Simulation summary

1. indium(II) telluride (InTe) (#225), neutral interstitial In (In$_{\mathrm{i}}$), supercell of 32 atoms, under indium-rich conditions: PET-MAD-S 1.6 (machine-learned potential) defect formation enthalpy ΔH$_{f}$ 1.5 eV
2. Au3CuSn4 (C2/m), (100) surface, 5.4 Å film: PBEsol electron work function 4.6 eV
3. Co$_{2}$Mn (#164), (0001) facet, 11.9 Å slab: PBEsol (remark: doubtful) surface formation energy 2.6 J m-2
4. S$_{7}$SeSn$_{2}$Zr$_{2}$ (#8), neutral interstitial Se (Se$_{\mathrm{i}}$), 24-site supercell: HSE06@PBE calculated widest band gap in the vicinity of the Fermi level 0.720 eV, calculated energy gap between occupied and unoccupied states 0.720 eV
5. Br$_{3}$Cl$_{3}$Cs$_{2}$Ga$_{2}$ (#42), (110) facet, 15.0 Å slab: LDA ionization energy 5.6 eV
6. In2GaTe3 (P-3m1), Sn substituting for In, 12.5% Sn: r²SCAN lattice constant a 4.355 Å, unit cell dimension c 10.56 Å, ⟨d⟩ from the doped site to its 6 NNs 3.119 Å, volume change per atom 0.748 %
7. CsAuO (Cmcm), (100) surface, 8.7 Å film: PBE (remark: doubtful: it includes the strain energy of another functional's geometry) surface formation energy 0.2 J m-2
8. heazlewoodite (nickel subsulphide), (0001) facet, 7.1 Å slab: RPBE density of states within about 0.2 eV of the Fermi energy 1.143 states/eV per atom
9. CLi (#71), (100) facet, 10.9 Å slab: r²SCAN (remark: doubtful) vertical distance between the film's topmost and bottommost nuclei 8.913 Å
10. calcium dichloride (CaCl$_{2}$), film, in (001) orientation,, t ≈ 10 Å, outermost Ca atoms replaced with Mg: HSE06@PBE calculated bandgap energy 6.4 eV
11. AgAl$_{2}$Pd (#225): r²SCAN calculated bandgap energy 0.0 eV
12. AlGaPSb (#160): PBE arithmetic mean of the Voigt and Reuss shear moduli 36.92 GPa, Hill-averaged Young's modulus 92.03 GPa, elastic modulus C$_{11}$ 116.3 GPa, elastic modulus C$_{12}$ 35.47 GPa, elastic modulus C$_{13}$ 28.67 GPa
13. Ga3AlO6 (R3), Ge substituting for Ga (site 2 of 3), 4.76% Ge: r²SCAN lattice constant a 4.943 Å, unit cell dimension c 13.35 Å, ⟨d⟩ from the doped site to its 6 NNs 1.952 Å, volume change per atom 0.783 %
14. schiavinatoite (BNbO$_{4}$), (110) facet, 8.9 Å slab: PBEsol (remark: doubtful: it includes the strain energy of another functional's geometry) surface formation energy 1.6 J m-2
15. Ti$_{2}$Zn, film, in (001) orientation,, t ≈ 11 Å, outermost Ti atoms replaced with Zr: PBEsol mean NN distance 2.773 Å, thickness excluding van der Waals radii 9.143 Å, nearest-neighbour distance from a substitution site to the rest of the slab 2.825 Å
16. Sn2GeSeTe2 (P3m1), (11-20) surface, 8.7 Å film: WC ionization energy 4.7 eV
17. InCu3O2 (R-3m): PBE density of states within about 0.4 eV of the Fermi energy 0.078 states/eV per atom
18. HfV$_{3}$ (#65): PBEsol lattice constant a 3.071 Å, b-axis length 4.623 Å, unit cell dimension c 8.445 Å, crystallographic density D$_{x}$ 9.176 g/cc, mean NN distance 2.496 Å, shortest nearest-neighbor distance 2.403 Å
19. InN$_{4}$ScY$_{2}$ (#12): SevenNet-l3i5 (machine-learned potential) ΔE$_{f}$ -1.3 eV atom⁻¹
20. N$_{2}$NbZr (#156), neutral Zr vacancy (VZr), pure-element reservoirs, 36-atom supercell: PBEsol defect formation enthalpy ΔH$_{f}$ 2.2 eV
21. chalcopyrite copper indium selenide, (110) facet, 6.1 Å slab: PBE ionization energy 4.9 eV; vs lab value: CuInSe2 (I-42d): ionisation energy 5.65 eV (single crystal, (011) face, photoelectron spectroscopy)
22. dhcp elemental silver, (0001) facet, 16.3 Å slab: LDA (remark: doubtful: the k-mesh, or the interpolation on it, may be too coarse) electron work function 5.0 eV; vs lab value: Ag (phase not stated): work function 4.3 eV (average of many determinations)
23. Pd (Fm-3m), (001) surface, 3.9 Å film: PET-OMAD-S (machine-learned potential) surface formation energy 1.8 J m-2; vs lab value: Pd (fcc, Fm-3m): mean surface energy 2.1 J/m²
24. IrO$_{4}$Ti (#65), N-on-O substitution (NO) (next to 2 Ir and 1 Ti), N doping level: 3.12%: r²SCAN lattice constant a 6.429 Å, b-axis length 6.476 Å, unit cell dimension c 3.061 Å, ⟨d⟩ from the doped site to its 3 NNs 1.959 Å, volume change per atom 0.216 %
25. B$_{2}$NP, freestanding sheet: PBE ionization energy 4.9 eV
26. Al$_{2}$As$_{6}$Ga$_{3}$Sc (#157): GFN1-xTB (tight binding) V/N 22 Å³ per atom
27. θ-Al2O3 (C2/m), neutral O vacancy (site 2 of 3), 30-atom cell, Al-rich: PBEsol+D3(BJ) (remark: doubtful: it includes the strain energy of another functional's geometry) defect formation enthalpy ΔH$_{f}$ 1.3 eV
28. B2 cobalt monoaluminide, (110) facet, 4.0 Å slab: PBEsol density of states within about 0.2 eV of the Fermi energy 1.340 states/eV per atom
29. B20 MnSi (P213), (001) surface, 4.5 Å film: PBEsol magnetic moment per atom 1.1 Bohr magnetons per atom
30. C49 titanium disilicide (#63), (001) facet, 7.1 Å slab: MACE-MPA-0 (machine-learned potential) surface formation energy 1.9 J m-2
31. cubic diamond (carbon), substitutional Sb atom (SbC), 1/54 substitution: PBEsol (remark: doubtful: it includes the strain energy of another functional's geometry) substitutional energy 15.7 eV
32. layered perovskite potassium tetrafluoronickelate, neutral Ni vacancy (VNi), 28-site supercell: WC calculated widest band gap in the vicinity of the Fermi level 2.436 eV, calculated energy gap between occupied and unoccupied states 0.075 eV